PBE+U run on FeMn2ReO6 (P21/c) finished: lattice constant a = 5.293 Å, b-axis length = 5.418 Å, c = 9.453 Å, lattice parameter β (conventional cell) = 124.0 deg; vs experimental value: a = 5.209, b = 5.369 Å (300 K, neutron powder diffraction, on the paper's own axes)
PBEsol run on ZrSSe, 2D sheet (remark: doubtful) finished: ionisation energy = 5.80 eV
PBEsol run on Co3Ag3Sn2 (Pmm2) finished: electronic density of states near the Fermi level (within about 0.2 eV) = 1.091 states/eV per atom, spin polarization around the Fermi energy = -62.17 %, largest on-site spin moment = 1.409 μB
HSE06 run on HfSnSe4 (P-3m1) finished: calculated bandgap = 0.92 eV
r2SCAN run on TiSO5 (Pnma), -1.6% biaxial strain in the (001) plane (remark: doubtful) finished: electron effective mass = 1.11 mₑ
PET-OMAD-S (machine-learned potential) run on PbF2 (Fm-3m), -2.4% biaxial strain in the (001) plane finished: elastic strain energy = 5.850 meV atom⁻¹, mean biaxial stress (tension positive) = -2.392 GPa
r2SCAN run on LaScO₃ (P3m1, #156), 1.5 GPa finished: electron effective mass = 1.04 mₑ
PBE run on HgCdSe₂ (P3m1, #156), 4 GPa finished: average volume per atom = 28.0 Å³ per atom